Compound & Space group & System & Method & Remark & Result & lab value \\
\hline
GeSiN2O & Cm & (010) surface, 6.0 Å film & DFT (r2SCAN) & - & ionization potential 6.9 eV & - \\
ordered Sr0.5Ca0.5Zn2P2 & No. 12 & - & DFT (r2SCAN) & - & volume 20 Å³/atom & - \\
W4S3O5 & - & neutral O vacancy (site 4 of 4) in a sheet, 36-atom cell & DFT (LDA) & doubtful & electron affinity 4.5 eV & - \\
Ag2CuSn intermetallic & No. 11 & Pb substitutional on Ag (11-fold site), -1.2% biaxial strain in the (001) plane (indexed on the ordered cell), 25% Pb doping & DFT (PBEsol) & - & density of states within about 0.4 eV of the Fermi level 0.331 states/eV per atom & - \\
α-Mg3Bi2 & P-3m1 & (11-20) surface, 9.4 Å film & DFT (PBE) & - & mean distance to the nearest neighbour 2.938 Å; distance between the film's outermost nuclei 7.816 Å; shortest distance between two atoms 2.899 Å & - \\
CaF2-type CoSi2 & - & neutral antisite Co on the Si sublattice, 24-site supercell & DFT (LDA) & - & mean outward shift of the defect site's first shell of neighbours -0.017 Å; largest shift of a host atom 0.017 Å & - \\
demicheleite-(I) (BiSI) & No. 62 & (010) facet, 4.2-Å-thick slab & HSE06@PBE & - & computed smallest direct gap 3.028 eV & bulk BiSI (Pnma): smallest direct gap 1.63 eV (room-temperature photoluminescence peak) \\
ordered NbAs0.25P0.75 & No. 5 & - & MACE-MPA-0 (machine-learned potential) & - & formation energy -0.9 eV/atom & - \\